DFT results

| crystal | symmetry | measured | theory | remark | magnetic moment [μB/atom] |
|---|---|---|---|---|---|
| Ni4La2Ge3As | P4mm | - | r2SCAN | - | 0.0 |
| GaPt3B | R32 | - | r2SCAN | - | 0.0 |
| trigonal Y2O2S | - | - | optB86b-vdW | - | 0.0 |
| SnTl2Li2Te4 | P4_2/mcm | - | r2SCAN+rVV10 | - | 0.0 |
| Sc11Ga20VO48 | F222 | - | r2SCAN | the magnetic order is undecided | 0.0 |
| AuLi3 | Fm-3m | - | r2SCAN+rVV10 | - | 0.0 |
| AgTlSe | Pnma | - | HSE06 | - | 0.0 |
| rock-salt MgSe | Fm-3m | - | r2SCAN+rVV10 | - | 0.0 |
| V3Ca2O8 | C2/m | - | r2SCAN+U | the magnetic order is undecided | 0.2 |
| CuPd6Co | Fm-3m | - | r2SCAN | - | 0.5 |
| HgY2O4 | C2/m | - | r2SCAN | - | 0.0 |
| Mn2DyO6 | P-31m | - | r2SCAN | 4f moments left out | 0.6 |
| YGe64 | P-43m | - | r2SCAN | - | 0.0 |
| Li3Y5S8 | R-3m | - | r2SCAN+rVV10 | - | 0.0 |
| Cd8Mg8O15Se | P1 | - | r2SCANh | - | 0.0 |
| Zr3Ca2O8 | C2/m | - | r2SCAN | - | 0.0 |
| AlSb7P8O32 | Cm | - | rev-vdW-DF2 | - | 0.0 |
| CdPo | F-43m | - | HSE06 | - | 0.0 |
| Ag18Bi5IrSe18 | P1 | - | r2SCAN+rVV10 | - | 0.0 |
| Ti4MoBC4 | I4/m | - | r2SCAN | - | 0.0 |
| ScLaO3 | R-3c | - | HSE06 | - | 0.0 |
| Cu2PrSrGe2 | P-3m1 | - | r2SCAN | 4f moments left out | 0.0 |
| Cu2VO7P | P-1 | - | r2SCAN+U+rVV10 | - | 0.0 |
| Be7Cd24CaO32 | Cm | - | HSE06 | - | 0.0 |
| PtZrSi | Pnma | - | r2SCAN | - | 0.0 |
| L21 AlVCo2 | - | saturation moment per atom 0.4875 μB | r2SCAN | - | 0.5 |
| Mg7ReO16 | P1 | - | PBE0 | the magnetic order is undecided | 0.0 |
| PbCd7Zn8Se8S8 | P1 | - | r2SCAN | - | 0.0 |
| MgAg2SiSe4 | I-42m | - | HSE06 | - | 0.0 |
| LaRhGa3 | I4mm | - | r2SCAN | - | 0.0 |
| InAg5Mg4 | R-3m | - | r2SCAN | - | 0.0 |
| Sn2Te3 | Pnma | - | r2SCAN | - | 0.0 |